Within r2SCAN, NiTi in Pm-3m, no. 221 (on the lattice of TiPt) is found to have a calculated band gap of 0.0 eV. Experimentally, unstrained NiTi (austenite, Pm-3m) has a band gap of 0 eV (metallic, no gap). Within LDA, InPd5As in P4/mmm, no. 123 (+3% biaxial strain in the (001) plane) is found to have a calculated band gap of 0.0 eV. Within PBEsol, a sheet of SnSb2Te4 (-1% biaxial strain in its plane) is found to have a calculated band gap of 0.6 eV. Within HSE06, ZrCrCN in P4/mmm, no. 123 is found to have a calculated band gap of 0.0 eV. CdI2-type HfS2 (+1.5% shear strain between [1-100] and [0001]) was studied in LDA, where its calculated band gap equals 0.6 eV. Experiment gives unstrained HfS2 (1T layered, P-3m1) a band gap of 2.0 eV. Within optB88-vdW, Ga3Lu in Pm-3m, no. 221 (+4.5% uniaxial strain along [111], other dimensions held) is found to have a calculated band gap of 0.0 eV. Experimentally, unstrained Ga3Lu (Pm-3m) has a band gap of 0 eV (a metal, no gap). Within PBEsol, Sn5HfN8 in I-4, no. 82 is found to have a calculated band gap of 0.4 eV. Within PBE, Al2GaInN4 in P1, no. 1 is found to have a calculated band gap of 1.8 eV. Ge3Si3N8 in Pm, no. 6 (+0.75% uniaxial strain along [100]) was studied in HSE06@PBE, where its calculated band gap equals 4.8 eV. chlorargyrite (AgCl) was studied in GW (G0W0@PBE), where its calculated band gap equals 2.2 eV. Experiment gives AgCl (Fm-3m) a band gap of 3.3 eV (approximate). luzonite AlGa3As4 in P-43m was studied in GW (G0W0@PBE), where its calculated band gap equals 1.6 eV. Measurements on Ga0.75Al0.25As (alloy, F-43m) find a band gap of 1.81 eV (film, 300 K, direct, reflectivity). AlInAsSb in P3m1, no. 156 (-3% uniaxial strain along [11-20], other dimensions held) was studied in PBEsol+D3, where its calculated band gap equals 0.0 eV. NbYO4 in P-4m2, no. 115 was studied in PW91, where its calculated band gap equals 1.7 eV. Experimentally, NbYO4 (C2/c) has a band gap of 4.4 eV (transmittance). Within SCAN, Cu3Co3Mg2C2 in P-4m2, no. 115 (at 5 GPa) is found to have a calculated band gap of 0.0 eV. AlY2ScO6 in R3, no. 146 was studied in PBE, where its calculated band gap equals 4.4 eV. Within PBEsol, CaSrTi2O6 in P4mm is found to have a calculated band gap of 1.8 eV. A sheet of GeSe (on the lattice of SnSe) was studied in RPBE, where its calculated band gap equals 1.5 eV. Within HSE06, BAlAs2 in P-4m2, no. 115 (remark: doubtful: the step to a band edge, which was taken from another method's bands, may not hold here) is found to have a calculated band gap of 1.3 eV. Al4Ni2NbTa in Cm, no. 8 (+2.25% biaxial strain in the (001) plane) was studied in PBE, where its calculated band gap equals 0.0 eV. K2SeBr6 in Fm-3m, no. 225 (+1% uniaxial strain along [110]) was studied in PBE0, where its calculated band gap equals 3.1 eV. Within WC, Al3ScO6 in R3, no. 146 is found to have a calculated band gap of 5.1 eV. Within PW91, In2AsSb in P-4m2, no. 115 is found to have a calculated band gap of 0.0 eV. Experiment gives InAs0.50Sb0.50 (alloy, zinc blende, F-43m) a band gap of 0.11 eV (film, 5 K, magneto-infrared transmission). Within r2SCAN0, AlBN2 in P-4m2, no. 115 is found to have a calculated band gap of 5.5 eV. A sheet of BiSbTe3 (+3.2% biaxial strain in its plane) was studied in HSE06@PBE, where its calculated band gap equals 0.9 eV. Mo3WSe8 in Pmm2, no. 25 was studied in GW (G0W0@PBEsol), where its calculated band gap equals 1.2 eV. A sheet of CoCl2 was studied in HSE06, where its calculated band gap equals 3.9 eV. Within SCAN, ScGaN2 in P3m1 (+3% biaxial strain in the (11-20) plane) is found to have a calculated band gap of 2.4 eV. Pb2OF5 in C2/m was studied in LAK, where its calculated band gap equals 1.2 eV. Within PBEsol, CoNi2Si6 in Immm (+2% uniaxial strain along [100]) is found to have a calculated band gap of 0.0 eV. CaF2 in P42/mnm, no. 136 (+2.4% biaxial strain in the (001) plane) was studied in GW (G0W0@PBEsol), where its calculated band gap equals 10.3 eV. Measurements on unstrained CaF2 (Fm-3m) find a band gap of 11.92 eV. Within HSE06@PBE, ZrSi2O6 in C222, no. 21 (at 2 GPa) is found to have a calculated band gap of 6.8 eV. LuCuSn in P63mc (+1.6% biaxial strain in the (10-10) plane) was studied in r2SCAN, where its calculated band gap equals 0.0 eV.